Simulation summary

1. CoCu (P-3m1): MACE-MPA-0 (machine-learned potential) minimum optical phonon frequency ω<sub>min</sub> at the Γ point (imaginary modes negative) 83.69 cm-1
2. barium monogermanide (Cmcm): PET-OMAD-S (machine-learned potential) mean atomic volume 31.9 A^3/atom; vs experimental value: volume = 32.45 Å³/atom (diffraction)
3. InB<sub>2</sub>N<sub>3</sub> (Amm2): rev-vdW-DF2 (remark: doubtful: the gap is so narrow that the bands may be inverted) m<sub>e</sub>* 0.37 m_e
4. wurtzite gallium arsenide (P6<sub>3</sub>mc): GFN1-xTB (tight binding) mean atomic volume 24.1 A^3/atom; vs experimental value: GaAs (F-43m): volume = 22.59 Å³/atom (diffraction)
5. RuCoSi4 (R-3m), at 6 GPa: DFT (PBEsol) density of electronic states g(E) within roughly 0.2 eV on either side of the Fermi level 0.344 states/eV per atom
6. AgAl (P-6m2): DFT (PBEsol) (remark: without LO-TO splitting) highest phonon wavenumber at q = 0 (without LO–TO splitting) 264 cm-1
7. CaTi<sub>2</sub>SnO<sub>6</sub> (Fm-3m): SevenNet-0 (machine-learned potential) arithmetic mean of the Voigt and Reuss shear moduli 88.19 GPa, aggregate Young's modulus Y (VRH) 226.3 GPa, elastic stiffness c11 300.9 GPa, elastic stiffness c12 110.2 GPa, elastic stiffness c44 83.72 GPa
8. zinc-blende GaN (F-43m): DFT (PBE) mean atomic volume 11.9 A^3/atom; vs experimental value: GaN (P63mc): volume = 11.52 Å³/atom (diffraction)
9. alpha-gallium oxide, uniaxial [0001] strain of +1.2%: DFT (PBE) a 5.053 Å, unit-cell edge length c 13.81 Å, crystallographic density D<sub>x</sub> 6.118 g/cc, ⟨d<sub>NN</sub>⟩ 1.957 Å, minimum distance from Ga to its nearest neighbors 1.957 Å, distance from gallium to the furthest atom in its first coordination sphere 2.113 Å; vs experimental value: unstrained Ga2O3 (R-3c): a = 4.982, c = 13.433 Å (powder); unstrained Ga2O3 (α, R-3c): density = 6.44 g/cm³ (X-ray density)
10. Ge2SeTe (P3m1), +0.75% uniaxial strain along [11-20]: DFT (PBEsol) calculated band gap E<sub>g</sub> 0.29 eV
11. ordered Mg<sub>0.5</sub>Zn<sub>0.5</sub>O (P3m1): r2SCAN meta-GGA (remark: doubtful: it includes the strain energy of another functional's geometry) structural energy difference relative to the Cm form 0.62 meV/atom
12. SnGeSb4Se8 (Cm), +0.5% uniaxial strain along [100]: DFT (PBE) distance from antimony to the furthest atom in its first coordination sphere 3.435 Å, mean transverse strain ε<sub>trans</sub> -0.162 %
13. ordered Hf<sub>0.25</sub>Zr<sub>0.5</sub>Ti<sub>0.25</sub>S<sub>2</sub> (P-4m2): DFT (PBE) E<sub>form</sub> -1.23 eV per atom
14. ordered Mg<sub>0.5</sub>Cd<sub>0.5</sub>Se (R-3m): PET-MAD-S 1.6 (machine-learned potential) mean atomic volume 21.7 A^3/atom
15. La<sub>4</sub>N<sub>2</sub>O<sub>3</sub> (P-6m2), at 3 GPa: DFT (PBE) (remark: doubtful: the gap is so narrow that the bands may be crossed or inverted) calculated band gap E<sub>g</sub> 0.03 eV
16. V<sub>4</sub>ZrN<sub>5</sub> (R-3m): DFT (PBE) density of electronic states g(E) within roughly 0.2 eV on either side of the Fermi level 0.703 states/eV per atom
17. LiAg<sub>2</sub> (P-3m1): DFT (PBEsol) θ<sub>D</sub> from elastic constants 245.6 K
18. ordered YIn<sub>0.5</sub>Ga<sub>0.5</sub>O<sub>3</sub> (P-6m2), in the unit cell of Bi<sub>2</sub>InGaO<sub>6</sub>: DFT (PBE) ⟨d<sub>NN</sub>⟩ 2.143 Å, ⟨d⟩ from the Y site to its 6 NNs 2.376 Å
19. CaPbAl<sub>4</sub>Te<sub>8</sub> (P422): DFT (PBEsol) calculated band gap E<sub>g</sub> 1.34 eV
20. LiMg14BiO16 (P4/mmm), -2% biaxial strain in the (001) plane: PET-OMat-S (machine-learned potential) mean atomic volume 10.0 A^3/atom
21. In2Ga2As3Bi (P3m1): GFN1-xTB (tight binding) mean atomic volume 28.4 A^3/atom
22. Mn2PI (R-3m), on the lattice of Mn2PBr: r2SCAN meta-GGA density of electronic states g(E) within roughly 0.2 eV on either side of the Fermi level 0.473 states/eV per atom, average electron speed at the Fermi level 3.354 10⁵ m/s, electron spin polarization in an energy window around E<sub>F</sub> 48.81 %, maximum site-projected spin moment 3.035 μB
23. ordered Cd<sub>0.5</sub>Zn<sub>0.5</sub>S (P3m1), ε<sub>biax</sub> = -3% in the (0001) plane: DFT (PBE) (remark: doubtful) mean clamped-ion dielectric constant 6.166, n<sub>avg</sub> (long-wavelength limit, mean over directions) 2.483
24. Ge7Si5 (Cm), +3% shear strain between [001] and [010]: DFT (PBEsol) strain energy per atom 3.020 meV/atom, shearing stress 1.478 GPa